When PbThF₆ (space group P321) is calculated with r2SCAN+rVV10, the E_f is -3.77 eV/atom.
We ran DFT-r2SCAN on Na₂Mn(SO₄)F₂ (space group P1̄) and found that its crystal density is 3.02 g/cm3, its formation energy ΔE_cp relative to the most competing phases is 15 meV/atom and its cohesive energy is 4.38 eV/atom.
We ran r2SCAN+U on potassium hexachloromanganate(IV) (space group Fm3̄m) and found that its average volume per atom is 25.4 Å^3/atom. Experiment gives K2MnCl6 (Fm-3m) a volume of 24.92 Å³/atom (diffraction).
When Bi₂FeAlO₆ (space group R3) is calculated with r2SCAN+U, the net magnetization is 0.00 μB per atom.
When LiCaF3 (space group Cmcm) is calculated with DFT-r2SCAN, the net magnetization is 0.00 μB per atom.
We ran DFT-HSE06 on Na₂Li₃(N₃)₅ (space group C2/m) and found that its calculated band gap is 5.18 eV.
When Cs₅PdP₂ (space group Cmcm) is calculated with DFT-r2SCAN, the E_f is -0.36 eV/atom.
We ran DFT-r2SCAN on Sr₂MgCd (space group Fm3̄m) and found that its E_f is -0.18 eV/atom.
We ran r2SCAN+rVV10 on Y(OH)Se·H₂O (space group Pmm2) and found that its net magnetization is 0.00 μB per atom.
When Ag₃HgVO₄ (space group P1) is calculated with DFT-HSE06, the calculated minimum direct band gap is 2.36 eV.
We ran DFT-r2SCAN on Na₂Ga₂As₂O (space group P6̄m2) and found that its E_f is -0.95 eV/atom.
We ran a test of r2SCAN+rVV10's magnetic order (no splitting calculated) on CoTeO₄ (space group Pnc2) and found that its HSE06 mean altermagnetic band splitting is 0.000 eV.
When Cs₂NaNiO₄ (space group P2₁/m) is calculated with r2SCAN+rVV10, the E_f is -1.26 eV/atom.
When GeOF₂ (space group Cmc2₁) is calculated with r2SCAN+rVV10, the calculated band gap is 3.93 eV.
We ran DFT-PBE on Heusler UPd₂Pb and found that its average volume per atom is 20.9 Å^3/atom.
When NaCaBi (space group P4/nmm) is calculated with DFT-PBE, the E_f is -0.59 eV/atom.
When CoCl (space group P63/mmc) is calculated with r2SCAN+rVV10, the average volume per atom is 15.6 Å^3/atom.
We ran DFT-r2SCAN on MgMn2Ru (space group F-43m) and found that its bulk modulus B_0 is 111 GPa.
When Cu₂BeBr₄ (space group I4̄2m) is calculated with DFT-HSE06, the calculated band gap is 3.62 eV.
We ran r2SCAN+rVV10 on RhTeCl (space group P3m1) and found that its calculated band gap is 1.11 eV. As measured, RhTeCl (Cm) has a band gap of 0.7 eV (295 K, transmission EELS onset).
When Tl₂Ba₂O₅ (space group Pnma) is calculated with DFT-r2SCAN, the crystal density is 7.67 g/cm3, the formation energy ΔE_cp relative to the most competing phases is -21 meV/atom and the cohesive energy is 4.26 eV/atom.
We ran DFT-r2SCAN on MgCo2NiB2 (space group P6222) and found that its shear modulus μ is 78 GPa and its modulus of elasticity is 209 GPa.
We ran DFT-r2SCAN on Li₄Mn₃GeP₂ (space group P4mm) and found that its maximum altermagnetic spin splitting is 0.53 eV, its mean altermagnetic spin-splitting energy ⟨ΔE⟩ is 0.103 eV and its E(lowest non-altermagnetic order) − E(lowest altermagnetic order) is -0.8 meV per magnetic atom.
When lithium orthotantalate (space group Pmn2₁) is calculated with DFT-PBE, the crystal density is 4.74 g/cm3 and the cohesive energy is 5.68 eV/atom.